First-principles data

## CsTlCl3 in Fm-3m, -2% biaxial strain in the (001) plane
SevenNet-l3i5 (machine-learned potential) results
atomic volume: 35 Å3/atom

## FeRuBi2O6 in #146
PBE results
remark: doubtful
degree of spin polarisation around EF: 28.65 %

## HfTiTe4 in Pc
PET-MAD-S 1.6 (machine-learned potential) results
remark: without LO-TO splitting
highest phonon wavenumber at q = 0 (without LO–TO splitting): 216 1/cm

## I in #69, at a pressure of 2 GPa
PBE+D3(BJ) results
electronic density of states near the Fermi level (within about 0.4 eV): 0.512 states/eV per atom
largest normal-mode wavenumber at the simulation cell's Brillouin-zone center: 172.4 1/cm

## NiAs-type CuSn in #194, +1% axial strain along [0001] at fixed cross-section
LAK results
electronic density of states near the Fermi level (within about 0.2 eV): 0.293 states/eV per atom
mean magnitude of the group velocity on the Fermi surface: 11.69 10⁵ m/s

## ordered Ga0.5Al0.5N in #156
GLLB-SC results
calculated band gap: 4.3 eV

## NiPtTe2 in #160, +1.6% (0001) biaxial strain, out-of-plane dimension fixed
PBEsol results
mean NN distance: 2.549 Å
min. Pt–1NN distance: 2.597 Å
distance from Pt to its farthest first-shell neighbor: 2.617 Å

## Hg2O in #224
PET-OMAD-S (machine-learned potential) results
atomic volume: 22 Å3/atom

## Zn3Mg4O7 in #8
PBE+D3 results
calculated band gap: 2.5 eV

## ordered Sn0.5Ge0.5Te, freestanding sheet
MACE-MPA-0 (machine-learned potential) results
remark: doubtful: it includes the strain energy of another functional's geometry
formation energy per atom: -0.1 eV/atom

## ordered CdSe0.75S0.25 in #215
rev-vdW-DF2 results
atomic volume: 29 Å3/atom

## Ti4W3IrSi8 in Pm, +2% uniaxial strain along [010]
PET-MAD-S 1.6 (machine-learned potential) results
remark: doubtful: it relaxed to a cell whose proportions differ from the given one's by over 8%
atomic volume: 14 Å3/atom

## 6H-SiC in #186, initial symmetry P63mc
PET-OMat-S (machine-learned potential) results
atomic volume: 10 Å3/atom
lab value: volume 10.36 Å³/atom (6-layer polytype, diffraction)

## AlIn6Sb7 in #119
PET-OMAD-S (machine-learned potential) results
C44: 28.96 GPa
νH: 0.293
empirically estimated Vickers hardness: 3.252 GPa
aggregate compressional wave velocity VP: 3.657 km s⁻¹
S-wave velocity of the polycrystalline material: 1.977 km s⁻¹
Debye temperature derived from elastic moduli: 203.2 K

## SmSbTe in P4/nmm, on the lattice of LaSbTe
PBE results
degree of spin polarisation around EF: 79.14 %
maximum local spin moment: 5.343 μ_B

## coesite (SiO2) in #15
PBEsol results
atomic volume: 12 Å3/atom
lab value: volume 12.71 Å³/atom (diffraction)

## Zn2GaAl3O8 in R-3m
PBEsol results
lowest optical-branch frequency at the BZ center (negative for an imaginary mode): 177.3 1/cm
average high-frequency dielectric constant: 3.631
zero-frequency electronic refractive index (directional average): 1.905
refractive index difference ne − no: 0.030

## tetragonal ZrSrO3 in #140
r²SCAN+rVV10 results
remark: doubtful: it includes the strain energy of another functional's geometry
formation energy per atom: -3.7 eV/atom
lab value: ZrSrO3 (Pnma): formation enthalpy -1778.2 kJ/mol, or -3.686 eV/atom (298 K)

## TiCdCl6, freestanding sheet, biaxial strain ε∥ = +1.6%
HSE06 results
ionization potential (IP): 8.8 eV

## ordered Hf0.25Zr0.25Ti0.5Si2 in #8, +1% (001) biaxial strain
PET-OMAD-S (machine-learned potential) results
strain energy per atom: 2.607 meV/atom
mean biaxial stress (tension positive): 2.789 GPa

## Heusler SnFe2Ti in #225, -1.5% (001) biaxial strain
PET-OMAD-S (machine-learned potential) results
remark: without LO-TO splitting
highest phonon wavenumber at q = 0 (without LO–TO splitting): 279 1/cm

## Al3Ru2Rh in #164
LDA results
atomic volume: 13 Å3/atom

## ordered HfS0.5SeTe0.5 in #8, ε_[001] = +2.4%, uniaxial
PBE+D3(BJ) results
calculated band gap: 0.0 eV

## RbGeI3 in #221
r2SCAN results
density: 4.377 g/cm3
mean NN distance: 3.189 Å
cell length a: 5.891 Å
average of the 12 shortest interatomic distances from the Rb site: 4.166 Å
lab value: a = 5.994 Å (diffraction)

## ordered Mg0.5Hg0.5F2 in #65, +1.6% (100) biaxial strain
PBE results
static k value: 8

## Mg2SO in #123, -0.5% (001) biaxial strain
BLYP results
atomic volume: 15 Å3/atom

## Al2LuLaO6 in #146
LAK results
calculated minimum direct band gap: 5.943 eV

## AlGa5As6 in #156
PBEsol results
calculated minimum direct band gap: 0.531 eV

## InGaAlAs3 in Imm2
PET-OMAD-S (machine-learned potential) results
bulk modulus K: 61 GPa

## Ruddlesden–Popper Ru2Sr3O7 in #139, ε_[110] = -1.5%, uniaxial
SevenNet-l3i5 (machine-learned potential) results
strain energy per atom: 1.179 meV/atom
uniaxial stress σ (positive in tension): -1.861 GPa

## MoNbSe3Te in #156
LDA results
remark: doubtful: it includes the strain energy of another functional's geometry
formation energy per atom: -0.7 eV/atom

## cristobalite-type AlPO4 in #82
PBE results
remark: without LO-TO splitting
highest phonon wavenumber at q = 0 (without LO–TO splitting): 1082 1/cm